- Sr3CrN3 (#176), under 5 GPa pressure: r2SCAN meta-GGA density of electronic states g(E) within roughly 0.4 eV on either side of the Fermi level 0.236 states/eV per atom
- PbSiCSn (P3m1): rev-vdW-DF2 density of electronic states g(E) within roughly 0.4 eV on either side of the Fermi level 0.338 states/eV per atom
- Hf4ZrW3C8 (#8), +2.4% (001) biaxial strain: DFT (PBE) density of electronic states g(E) within roughly 0.4 eV on either side of the Fermi level 0.271 states/eV per atom
- Pd2As (#36), +1.5% (001) biaxial strain: DFT (PBE) density of electronic states g(E) within roughly 0.4 eV on either side of the Fermi level 0.387 states/eV per atom, E(ε) − E(0) 2.823 meV per atom, mean in-plane normal stress in the tension-positive convention 1.844 GPa
- SrLa2Cu2O6 (#139): DFT (PBE) density of electronic states g(E) within roughly 0.4 eV on either side of the Fermi level 0.192 states/eV per atom
- La2Ni5Cu5 (#38), -1.5% (001) biaxial strain: DFT (PBE) density of electronic states g(E) within roughly 0.4 eV on either side of the Fermi level 0.539 states/eV per atom, E(ε) − E(0) 4.124 meV per atom, mean in-plane normal stress in the tension-positive convention -2.842 GPa
- HfZrTi2Mo2N6 (#6), +2% (001) biaxial strain, out-of-plane dimension fixed: r2SCAN meta-GGA density of electronic states g(E) within roughly 0.4 eV on either side of the Fermi level 0.297 states/eV per atom, E(ε) − E(0) 15.24 meV per atom, mean in-plane normal stress in the tension-positive convention 11.33 GPa
- Au2AgSn3 (R-3c): DFT-LDA density of electronic states g(E) within roughly 0.4 eV on either side of the Fermi level 0.363 states/eV per atom
- Zr4SSe6Te (#156), -1% (0001) biaxial strain: DFT-LDA density of electronic states g(E) within roughly 0.4 eV on either side of the Fermi level 0.197 states/eV per atom
- Ru2IrAg (Pmm2), -0.5% biaxial strain in the (001) plane: DFT-LDA density of electronic states g(E) within roughly 0.4 eV on either side of the Fermi level 1.125 states/eV per atom
- MoC2 (#194): vdW-DF density of electronic states g(E) within roughly 0.4 eV on either side of the Fermi level 0.233 states/eV per atom
- ordered PdSe1.5S0.5 (#4), +1.5% (001) biaxial strain, out-of-plane dimension fixed: rev-vdW-DF2 density of electronic states g(E) within roughly 0.4 eV on either side of the Fermi level 0.288 states/eV per atom, mean in-plane normal stress in the tension-positive convention 2.912 GPa
- Ti6AlSiC4 (P-6m2), -0.75% biaxial strain in the (0001) plane: DFT (PBEsol) density of electronic states g(E) within roughly 0.4 eV on either side of the Fermi level 0.315 states/eV per atom, E(ε) − E(0) 1.895 meV per atom, mean in-plane normal stress in the tension-positive convention -3.180 GPa
- Be12Hf (I4/mmm): DFT-LDA density of electronic states g(E) within roughly 0.4 eV on either side of the Fermi level 0.192 states/eV per atom
- NbZrTa2Si8 (#38): r²SCAN+SOC density of electronic states g(E) within roughly 0.4 eV on either side of the Fermi level 0.383 states/eV per atom
- FeBi (Cmcm): DFT (PBE) (remark: not the ground state) density of electronic states g(E) within roughly 0.4 eV on either side of the Fermi level 1.122 states/eV per atom, maximum local spin moment 2.076 μ_B
- CoNi4Si10 (#12), +0.5% (001) biaxial strain: DFT (PBE) density of electronic states g(E) within roughly 0.4 eV on either side of the Fermi level 0.233 states/eV per atom, E(ε) − E(0) 0.409 meV per atom, mean in-plane normal stress in the tension-positive convention 1.022 GPa
- NiWO4 (#65), ferromagnetic order: r2SCAN meta-GGA density of electronic states g(E) within roughly 0.4 eV on either side of the Fermi level 0.197 states/eV per atom, spin polarization near the Fermi level -21.29 %, maximum local spin moment 1.508 μ_B; vs experiment: NiWO4 (P2/c): ordered moment = 2.25 μB (single crystal, for Ni, single-crystal neutron diffraction)
- WCoGe (#189), ferromagnetic order: DFT (PBEsol) density of electronic states g(E) within roughly 0.4 eV on either side of the Fermi level 1.013 states/eV per atom, spin polarization near the Fermi level -14.26 %, maximum local spin moment 0.694 μ_B
- SbB2N3 (#194): rev-vdW-DF2 density of electronic states g(E) within roughly 0.4 eV on either side of the Fermi level 0.378 states/eV per atom
- Mg7MnAs4 (#111), under 3 GPa pressure: r²SCAN+rVV10 density of electronic states g(E) within roughly 0.4 eV on either side of the Fermi level 0.394 states/eV per atom, spin polarization near the Fermi level -27.77 %, maximum local spin moment 3.612 μ_B
- Zr2SeTe3 (P3m1), +1.2% uniaxial strain along [1-100]: rVV10 density of electronic states g(E) within roughly 0.4 eV on either side of the Fermi level 0.417 states/eV per atom, E(ε) − E(0) 0.994 meV per atom, uniaxial stress (+ tensile, − compressive) 0.829 GPa
- In3Ga3N4As2 (#156), +0.5% (10-10) biaxial strain: WC density of electronic states g(E) within roughly 0.4 eV on either side of the Fermi level 0.081 states/eV per atom
- Ti2TaNbSi8 (#8), +0.5% uniaxial deformation along [001]: optB88-vdW density of electronic states g(E) within roughly 0.4 eV on either side of the Fermi level 0.397 states/eV per atom
- W3ZrS4Se4 (#187): DFT (PBEsol) density of electronic states g(E) within roughly 0.4 eV on either side of the Fermi level 0.236 states/eV per atom
- MnAl4 (#229): DFT (PBE) (remark: doubtful) density of electronic states g(E) within roughly 0.4 eV on either side of the Fermi level 0.443 states/eV per atom
- SnGe3 (I-42d): WC density of electronic states g(E) within roughly 0.4 eV on either side of the Fermi level 0.067 states/eV per atom
- AlB5As6 (#38), under 2 GPa pressure: DFT-LDA (remark: doubtful) density of electronic states g(E) within roughly 0.4 eV on either side of the Fermi level 0.093 states/eV per atom
- In3Ag5O4 (#12): optB88-vdW density of electronic states g(E) within roughly 0.4 eV on either side of the Fermi level 0.285 states/eV per atom
- Ti5NbC3N3 (#156), -2% uniaxial deformation along [1-100]: DFT (PBE) density of electronic states g(E) within roughly 0.4 eV on either side of the Fermi level 0.329 states/eV per atom, E(ε) − E(0) 5.865 meV per atom, uniaxial stress (+ tensile, − compressive) -9.376 GPa
- Ti3Fe6Sn2C (#164): DFT (PBEsol) density of electronic states g(E) within roughly 0.4 eV on either side of the Fermi level 0.600 states/eV per atom
- Zr2WMoS8 (P3m1), at 1 GPa: vdW-DF-C09 (remark: doubtful) density of electronic states g(E) within roughly 0.4 eV on either side of the Fermi level 0.165 states/eV per atom